{"formula": "O4Tl3V", "sg": "P63, hexagonal", "xc": "DD-r²SCANH with spin-orbit coupling", "lowest direct band-to-band transition energy minus band gap in DD-r2SCANH [eV]": 0.38}
{"formula": "CuNTeTh", "sg": "P4/nmm, tetragonal", "xc": "PBEsol, harmonic", "minimum PBEsol ω_opt at Γ (< 0 if imaginary) [cm⁻¹]": 38, "highest zone-centre vibrational frequency in PBEsol neglecting LO–TO splitting [cm⁻¹]": 524, "PBEsol frequency of the softest cell-doubling mode (negative values denote imaginary modes) [cm⁻¹]": -13, "largest imaginary phonon frequency from PBEsol (shown as negative, 0 if none) [cm⁻¹]": -13, "phonon ω_max (PBEsol) [cm⁻¹]": 631}
{"formula": "BiS2Ta", "sg": "P63/mmc, hexagonal", "xc": "r²SCAN+rVV10", "total magnetic moment per atom [Bohr magnetons per atom]": 0.0}
{"formula": "AgAlS2", "sg": "P3m1", "xc": "r²SCAN", "ΔEf [eV/atom]": -0.8}
{"formula": "Be2CuGaS4", "sg": "I-4, tetragonal", "xc": "r²SCAN, of the electrons alone", "real part of the refractive index": 2.438, "birefringence": 0.004}
{"formula": "AlIr2Mg", "sg": "Fm-3m, cubic", "xc": "PBEsol with the coupling to phonons", "Sommerfeld coefficient [mJ/(mol K²)]": 2.52}
{"formula": "half-Heusler ZrNiGe", "sg": "F-43m", "xc": "r²SCAN", "density [g/cm³]": 7.36, "energy relative to competing phases [meV atom⁻¹]": -96, "E_coh [eV/atom]": 5.60}
{"formula": "Mg3Pd4Tl", "sg": "Im-3m, cubic", "xc": "r²SCAN", "density [g/cm³]": 8.85, "energy relative to competing phases [meV atom⁻¹]": 12, "E_coh [eV/atom]": 3.54, "N(EF) [per eV per atom]": 0.36}
{"formula": "C4CaO4", "sg": "C2/m, monoclinic", "case": "gap: HSE06, wavelength: 589, thickness: 500", "xc": "r²SCAN", "calculated EP at the smallest direct gap [eV]": 0.00}
{"formula": "RbKPtP2", "sg": "Cmcm", "xc": "HSE", "calculated min. direct gap [eV]": 1.51, "calculated electronic band gap Eg with SOC included [eV]": 1.38}
{"formula": "HfAu", "sg": "P4/nmm", "xc": "r²SCAN", "phonon-limited electrical resistivity at 300 K in the lowest-resistivity direction [uOhm cm]": 13.41, "ratio of the resistivity along the least conductive direction to that along the most conductive": 1.91, "Ziman resistivity ρe-ph at T = 77 K (r²SCAN) [uOhm cm]": 3.09, "r2SCAN phonon-limited TCR at 300 K [% per K]": 0.35, "r2SCAN Drude scattering time τ at 300 K [fs]": 15.2, "unscreened plasma frequency ωp from the r²SCAN functional [eV]": 4.49}
{"formula": "KZnH3", "sg": "R3m", "xc": "r²SCAN", "density [g/cm³]": 2.33, "E_coh [eV/atom]": 2.00}
{"formula": "CaCrC2", "sg": "P63/mmc", "xc": "GGA-PBE", "volume [Å^3/atom]": 12}
{"formula": "BaNdO(BO3)", "sg": "P-62m", "xc": "PBE0", "remark": "4f levels left out", "calculated min. direct gap [eV]": 5.66}
{"formula": "CaHPt2Zn", "sg": "P4/mmm, tetragonal", "xc": "r²SCAN", "total magnetic moment per atom [Bohr magnetons per atom]": 0.0}
{"formula": "Heusler GaLiPd2", "xc": "GGA-PBEsol", "calculated band-gap energy [eV]": 0.0}
{"formula": "HgO6SrTi2", "sg": "P42/nmc, tetragonal", "xc": "r²SCAN with independent particles and HSE06's gap, where absorption reaches 1 per μm", "E(α = 1 μm⁻¹) [eV]": 3.22}
{"formula": "K2Se", "sg": "Pnma, orthorhombic", "xc": "r²SCAN", "volume [Å^3/atom]": 34, "experimental value": "K2Se (Fm-3m): volume 37.69 Å³/atom (diffraction)"}
{"formula": "As2Cd2Na4O", "sg": "I4/mmm, tetragonal", "xc": "HSE", "calculated min. direct gap [eV]": 0.70, "density [g/cm³]": 4.32, "energy relative to competing phases [meV atom⁻¹]": 19}
{"formula": "In2O9Te3", "sg": "Pnma, orthorhombic", "xc": "r²SCAN", "remark": "without LO-TO splitting", "highest-frequency Γ mode without LO–TO splitting [cm⁻¹]": 731}
{"formula": "Cl2InK", "sg": "Cmcm, orthorhombic", "xc": "r²SCAN+rVV10", "closest approach in energy of the next band to the lowest conduction band in the vicinity of the CBM [eV]": 0.68, "smallest energy separation to the next band among states near the valence band maximum [eV]": 0.99}
{"formula": "CaPtP", "sg": "I41md", "xc": "GGA-PBEsol", "total magnetic moment per atom [Bohr magnetons per atom]": 0.0}
{"formula": "Ge2KP3Si", "sg": "Pmc21, orthorhombic", "xc": "HSE", "calculated min. direct gap [eV]": 2.20}
{"formula": "CsI4", "sg": "P21/c", "xc": "r²SCAN+rVV10", "calculated band-gap energy [eV]": 1.9}